hybrid DFT (HSE06) predicts that Hg2Mg3Te5 (space group No. 160) (at p = 4 GPa) has a volume of 31.5 Å^3/atom.
DFT (PBEsol) gives Cu2GeHgS2Te2 (space group No. 42) ((010) in-plane biaxial strain of +0.8%) a volume of 23.8 Å^3/atom.
DFT (PBEsol) predicts that FeGaNbNi (space group No. 119) has a volume of 12.9 Å^3/atom.
DFT (r2SCAN) gives CdMgSTe (space group Pmm2) a volume of 28.8 Å^3/atom.
TM predicts that CN2VZr2 (space group No. 44) has a volume of 11.2 Å^3/atom.
r2SCAN+D4 predicts that Cu3S2SbTe2 (space group No. 35) has a volume of 23.2 Å^3/atom.
DFT (PBEsol) predicts that AlAuCa (space group No. 129) has a volume of 21.7 Å^3/atom.
r2SCAN+rVV10 gives SiP (space group P-3m1) a volume of 20.7 Å^3/atom. Experimentally, SiP (Cmc21) has a volume of 20.64 Å³/atom (293 K, diffraction).